Crystal	Symmetry	Case	measured	Theory	Remark	Calculated bandgap energy [eV]
monoclinic Lu3YB4	Cm	-	-	r2SCAN	-	0.00
rhombohedral IrMo3Zr2	R-3m	under +4.5% shear between [11-20] and [1-100]	-	HSE06	-	0.00
orthorhombic PtBaGe3	Fmm2	-	-	r2SCAN	-	0.00
scheelite-type lead(II) molybdate	-	under 3 GPa pressure	-	B3LYP	-	4.25
1T-hafnium disulphide	-	-	band gap = 1.96 eV (indirect)	HSE06	-	1.84
rhombohedral ZnCaO2	R-3m	-	-	DD-r2SCANH	-	4.95
tetragonal Zn4AuPd3	P4/mmm	-	-	HSE06	-	0.00
SrHfO3	R-3c	-	SrHfO3 (cubic perovskite, Pm-3m): band gap = 6.1 eV	HSE06	-	5.78
CaZn5S4Se2	P3m1	-	-	DD-PBE0	-	2.70
rhombohedral NbBiSr2O6	R-3	-	-	MN12-SX	-	3.30
orthorhombic Ir5Mo	Cmmm	under 12 GPa pressure	-	HSE12s	-	0.00
orthorhombic Al3Co3VNb2Li3	Imm2	-	-	HSE06	-	0.92
Ni6GeSi2	P-6	-	-	HISS+SOC	-	0.00
tetragonal Sn2La	I4_1/amd	-	-	r2SCAN+rVV10	-	0.00
tetragonal Ca4SSe3	P4/mmm	constrained to the Sr4SSe3 lattice	-	HSE06	-	3.42
SrCu2Se2	P-3m1	-	-	HISS+SOC	-	2.09
tetragonal V2ZrScSb2	I4mm	-	-	r2SCAN	-	0.00
tetragonal ZnTi2Zr3	P4/mmm	-	-	HISS	-	0.00
NiWO4	P2/c	-	optical gap = 3.0 eV (from a Tauc plot that assumes an indirect gap, at room temperature, by optical absorption, on a platelet of compacted powder)	BEEF-vdW	not the ground state	0.81
tetragonal Zn2SnCdTe4	I-4	+1.5% strain along [001], no Poisson relaxation	-	r2SCANh	-	1.03
monoclinic SnCd2Cs2Te4	C2/m	-1% [100] uniaxial strain	-	HISS	-	1.74
rhombohedral NbLaMg2O6	R3	-	-	PBEsol	-	3.63
tetragonal Zn2MgS3	I-4m2	under +2.25% shear between [001] and [110]	-	r2SCAN0	-	4.60
CuInSiS4	I-4	-	-	HSE12s	-	2.90